Computed values

Formula  Symmetry  System  experiment  Method  Result
(010)-oriented Ag₂S surface  Cmcm  -  -  r2SCAN+rVV10  γ_surf 0.50 J/m^2
BeHgSi₂Sb₄  I-4  -  -  r²SCAN  r2SCAN Boltzmann-transport lattice thermal conductivity κ_l along the best-conducting direction at 300 K 8.07 W/(m K)
Li₃Cr₂VO₆  C2/m  -  -  r2SCAN+U  V/N 8.8 A^3/atom
KCuZrSe3  Cmcm  -  band gap 0.9 eV (powder, diffuse reflectance)  HSE06  calculated E_g^dir 1.01 eV
Ti₃ZnO  Pm-3m  -  -  PBEsol  V/N 13.3 A^3/atom
Zr₂N₂Po  P6₃/mmc  -  -  r²SCAN  density 8.00 g cm⁻³; decomposition energy (negative if stable) 53 meV atom⁻¹; cohesive energy E_c 6.13 eV per atom; density of states at the Fermi energy 0.17 per eV per atom
K₂Cr₄O₁₃  Pc  -  -  r²SCAN  net magnetization 0.00 Bohr magnetons per atom
FeCoB₂  P2₁/m  -  -  r²SCAN  density 7.24 g cm⁻³; decomposition energy (negative if stable) 39 meV atom⁻¹; density of states at the Fermi energy 0.46 per eV per atom
rock-salt CaPo  -  -  -  a fit to the RPA's screening (on r2SCAN's bands)  inverse screening length 1.16 Å⁻¹
AgNO₃  R3m  -  AgNO3 (Pbca): volume 12.97 Å³/atom (diffraction)  r2SCANh  V/N 12.2 A^3/atom
K₂GeSi₆O₁₅  P-1  -  -  r²SCAN  ion-clamped dielectric constant (r²SCAN) 2.52
Cu₂Al₂Te₃S  C2  temperature: 300, mass of: Te, mass: 32.1  -  Boltzmann equation in r2SCAN, with Te's mass set to 32.1  orientation-averaged phonon thermal conductivity at 300 K from the Boltzmann transport equation using r²SCAN and a modified mass for one element 5.92 W/(m K); r2SCAN Boltzmann-transport lattice thermal conductivity κ_l along the best-conducting direction at 300 K after mass substitution on one element 6.50 W/(m K); κ_lat along the lowest-conductivity axis (T = 300 K, BTE, r²SCAN, mass of one atomic species changed) 5.30 W/(m K); κ_L,max/κ_L,min at 300 K (r²SCAN, BTE, mass of one element modified) 1.23; κ_lat (avg., isotopically pure, 300 K, r2SCAN-BTE, mass of one element modified) 5.95 W/(m K); r²SCAN BTE mode-averaged phonon linewidth normalized by frequency at 300 K with mass substitution on one element 2.69 %
Ba2SrCoV2F14  C2/c  -  -  r2SCAN+U  thermal-conductivity-weighted median phonon mean free path Λ_50 at 300 K (Boltzmann transport, r2SCAN with Hubbard U) 7.3 nm; r2SCAN+U BTE 4ph share of heat-carrying phonon scattering at T = 300 K 14.9 %
Sc₃Au₄Ga₇  C2/m  -  -  r²SCAN  density 9.40 g cm⁻³; decomposition energy (negative if stable) 36 meV atom⁻¹; cohesive energy E_c 3.80 eV per atom; density of states at the Fermi energy 0.30 per eV per atom
TlCoF₅  C2/c  -  -  r²SCAN  V/N 14.4 A^3/atom
IrMoO₆  P2₁/c  -  -  r²SCAN  net magnetization 0.00 Bohr magnetons per atom
CsBaBr3  R3c  (05-54) surface  -  r2SCAN+rVV10  γ_surf 0.29 J/m^2
NaMnF₄  P2₁/c  -  -  HSE06  calculated band gap E_g 4.16 eV
Ti₆BN₃  P2₁/m  -  -  r²SCAN  density 4.96 g cm⁻³; decomposition energy (negative if stable) 98 meV atom⁻¹; cohesive energy E_c 6.23 eV per atom; density of states at the Fermi energy 0.51 per eV per atom
MgHgSeS  P3m1  -  -  r2SCAN+rVV10  r2SCAN Boltzmann-transport lattice thermal conductivity κ_l along the best-conducting direction at 300 K 2.38 W/(m K)
Al4V2O9  P-3c1  -  -  r2SCAN+U  minimum optical phonon frequency at q = 0 83 cm⁻¹
Y₂FeCo₂  Cmce  double counting: fixed, bands: r2scan, kelvin: 600  -  r2SCAN+DMFT at 600 K with a fixed double counting, paramagnetic, with an assumed rate for phonons  DMFT resistivity in the paramagnetic state at 600 K 128 uOhm cm
GaNb₃O₉  Pmc2₁  -  -  HSE06, with a core hole  HSE06 range of O 1s core-level binding energies over all sites 0.92 eV
BaPdGa  Pnma  -  -  r²SCAN  redness minus yellowness (a* − b*) -5.4